Simulation summary

ScInAl2N4 [I-4] (-2.4% uniaxial strain along [001]) was studied in r2SCAN, where its elastic strain energy equals 2.095 meV/atom and its tension-positive uniaxial stress equals -2.118 GPa. GeSi13 [R3m] was studied in PBEsol, where its V/N equals 20.2 Å³/atom. Within WC, Ga3In4As7 [R3m] (R3m-ordered, unlike-pair fraction 43%) (remark: doubtful: it includes the strain energy of another functional's geometry) is found to have a formation energy of -0.23 eV per atom. In4PSb3 [Pmm2] was studied in PBEsol, where its B_0 equals 47 GPa. Within optB86b-vdW, TiNi2In [Fm-3m] (-0.75% biaxial strain in the (001) plane) is found to have a density of states within about 0.2 eV of the Fermi energy of 0.881 states/eV per atom and a ⟨v_F⟩ of 2.794 10⁵ m/s. SnGeO4 [Pmn21] (+2% uniaxial strain along [100], other dimensions held) was studied in mBJ, where its effective mass of electrons equals 0.25 mₑ. Within r2SCAN, Cr2Ca2SiO7 [P-42_1m] is found to have a net magnetization of 0.50 μB/atom. As measured, unstrained SnNiZr (half-Heusler, F-43m) has a smallest direct gap of 1.0 eV (single crystal, optical reflectivity with Kramers-Kronig analysis). half-Heusler SnNiZr [F-43m] ((001)-plane biaxial strain: +2%) was studied in GW (G0W0 from PBE), where its calculated E_g (direct) equals 1.540 eV. Within rev-vdW-DF2, MoMnAs2Cl2 [Cm] ((001)-plane biaxial strain: +1.6%) is found to have a longest As bond length in the first coordination shell of 2.618 Å and a perpendicular strain ε_⊥ along the (001) normal of -2.345 %. cubic perovskite ZrMgO3 was studied in PBE, where its calculated E_g (direct) equals 1.062 eV. As measured, unstrained Ru3LuB2 (P6/mmm) has a volume of 12.88 Å³/atom (diffraction). Within PET-OMat-S (machine-learned potential), Ru3LuB2 [P6/mmm] ((0001)-plane biaxial strain: -3%) is found to have a V/N of 12.5 Å³/atom. In experiments on unstrained CaSe (B1, Fm-3m), the refractive index is 2.274 (at 589 nm). In experiments on unstrained CaSe (rock-salt, Fm-3m), the electronic permittivity is 5.1. Within PBEsol, rock-salt CaSe (+2.4% strain along [111], no Poisson relaxation) is found to have a min. optical phonon freq. at Γ (imag. as negative) of 171.6 cm⁻¹, an ε_∞ (isotropic average) of 5.783, a long-wavelength index of refraction (isotropic average) of 2.405 and a signed birefringence (n_ε − n_ω) of 0.009. Experimentally, unstrained Ni3S2 (R32) has a volume of 13.50 Å³/atom (diffraction). rhombohedral Ni3S2 ((0001)-plane biaxial strain: +3%) was studied in rev-vdW-DF2, where its V/N equals 13.8 Å³/atom. Within PBEsol, HfPbO3 [I4/m] ((001) in-plane biaxial strain of +3%, no out-of-plane cell relaxation) is found to have an effective mass of electrons of 0.41 mₑ. Within PBEsol, HgMg3S4 [Pm] (at 4.5 GPa) is found to have a calculated E_g (direct) of 1.865 eV. Within PBEsol, Sn4Se5S3 [Cm] ((010)-plane biaxial strain: +2%) is found to have an effective mass of electrons of 0.30 mₑ.